{"compound": "ZrSnO₄", "space_group": "Cmmm", "method": "r²SCANh", "static permittivity": 17.5}
{"compound": "Li2NiMn(PO4)2", "space_group": "Pmc21", "method": "r²SCAN+U, with HSE06's ε∞", "static permittivity": 8.2}
{"compound": "Ba₂ZnTeO₆", "space_group": "Fm-3m", "method": "r²SCANh", "static permittivity": 17.6}
{"compound": "Y2ZrO5", "space_group": "C2/c", "method": "r2SCAN meta-GGA", "static permittivity": 43.4}
{"compound": "Ba₅Nb₃O₁₃", "space_group": "P6₃/m", "method": "r²SCAN, with HSE06's ε∞", "static permittivity": 10.1}
{"compound": "Ag₂BeSiTe₄", "space_group": "I-4", "method": "HSEsol", "static permittivity": 9.8}
{"compound": "Ga₂AlTe₃", "space_group": "C2/m", "method": "r²SCAN+D4", "static permittivity": 9.7}
{"compound": "Ba₂VO₄", "space_group": "P2₁/c", "method": "r²SCAN+U, with HSE06's ε∞", "static permittivity": 17.8}
{"compound": "CaAl4O7", "space_group": "C2/c", "method": "r²SCAN0", "static permittivity": 8.4, "expt.": "static permittivity = 8.45 (powder, microwave dielectric measurement)"}
{"compound": "ZnScGaO4", "space_group": "R3m", "method": "r²SCAN+rVV10", "static permittivity": 14.1}
{"compound": "AgZn2InS4", "space_group": "I-4", "method": "HSE06 hybrid DFT", "static permittivity": 8.8}
{"compound": "Ag₂ZnSiO₄", "space_group": "Pc", "method": "r²SCANh", "static permittivity": 8.9}
{"compound": "LuCuO₂", "space_group": "R-3m", "method": "r²SCANh", "static permittivity": 9.9}
{"compound": "ScMoO4", "space_group": "Pbcn", "method": "r²SCAN, with HSE06's ε∞", "static permittivity": 35.7}
{"compound": "Sr₆BiAl(BO₃)₆", "space_group": "R-3", "method": "r2SCAN meta-GGA", "static permittivity": 12.0}
{"compound": "SrTa₂O₆", "space_group": "Pnma", "method": "HSE06 hybrid DFT", "static permittivity": 49.0, "expt.": "SrTa2O6 (phase not stated): static permittivity = 110"}